Computed values

ZrSiC2 (P3m1, trigonal) was studied in HSE03, where its calculated E_gap equals 1.08 eV.
Within PBE+D3, lithium metagermanate (Cmc21, orthorhombic) is found to have a calculated E_gap of 3.79 eV. Experimentally, it has an optical gap of 6.0 eV.
LiRuZn2 (Fm-3m, cubic) was studied in WC, where its calculated E_gap equals 0.00 eV.
Within HSE06@PBE, alpha-MgCl2 (R-3m) is found to have a calculated E_gap of 6.96 eV. Experimentally, it has a band gap of 9.2 eV.
Within mBJ, Zn2SO4 (P2/c, monoclinic) is found to have a calculated E_gap of 3.59 eV.
TaSbO5 (Cmcm, orthorhombic) was studied in PBE, where its calculated E_gap equals 0.82 eV.
Within r2SCAN+SOC, LiAuSe (P63/mmc, hexagonal) (on the lattice of LiAuTe) is found to have a calculated E_gap of 0.00 eV.
Within PBEsol, Ru3NiSi8 (Cmmm, orthorhombic) is found to have a calculated E_gap of 0.00 eV.
BaSrHf2O6 (Pmm2, orthorhombic) was studied in PBE0@PBE, where its calculated E_gap equals 6.10 eV.
Li2TaNbO6 (R3, rhombohedral) was studied in PBEsol, where its calculated E_gap equals 3.48 eV.
Ge2InNbO6 (Amm2, orthorhombic) was studied in AM05, where its calculated E_gap equals 2.19 eV.
Within LDA, CaHfPt2 (Amm2, orthorhombic) is found to have a calculated E_gap of 0.00 eV.
HfTiSn2S8 (C2/m, monoclinic) (+4.5% shear strain between [100] and [010]) was studied in r2SCAN, where its calculated E_gap equals 0.44 eV.
Ru2Ge3 (P-3m1) was studied in WC, where its calculated E_gap equals 0.00 eV. As measured, Ru2Ge3 (tetragonal high-temperature phase, P-4c2) has a band gap of 0.34 eV (high-temperature phase, gap derived from resistivity, resistivity vs temperature).
InGaAl2O6 (Cm, monoclinic) (+3% biaxial strain in the (010) plane) was studied in HSE06@PBE, where its calculated E_gap equals 4.07 eV.
ScTlSeTe (R3m, rhombohedral) was studied in r2SCAN, where its calculated E_gap equals 0.74 eV.
Within optB88-vdW, LaAgTa2O7 (I-4m2, tetragonal) (-3% uniaxial strain along [110], other dimensions held) is found to have a calculated E_gap of 1.23 eV.
Within PBEsol, IrCo2Ni (Pmmm, orthorhombic) (+3.6% shear strain between [010] and [001]) (remark: not the ground state) is found to have a calculated E_gap of 0.00 eV.
Sn3AlN (Pm-3m, cubic) was studied in PBEsol, where its calculated E_gap equals 0.00 eV.
Within PBEsol, In2PAs (P-4m2, tetragonal) (+2.25% shear strain between [001] and [100]) (remark: doubtful: the gap is so narrow that the bands may be crossed or inverted) is found to have a calculated E_gap of 0.03 eV.
Within PBE, Sr2OCl2 (Cmmm, orthorhombic) is found to have a calculated E_gap of 3.45 eV.
RuCoAl2 (P4/mmm, tetragonal) was studied in RPBE, where its calculated E_gap equals 0.00 eV.
Within revPBE, CdPdAl2 (Fm-3m) is found to have a calculated E_gap of 0.00 eV.
Within revTPSS, FeCo2Ni (P4/mmm, tetragonal) (-1% biaxial strain in the (100) plane) is found to have a calculated E_gap of 0.00 eV.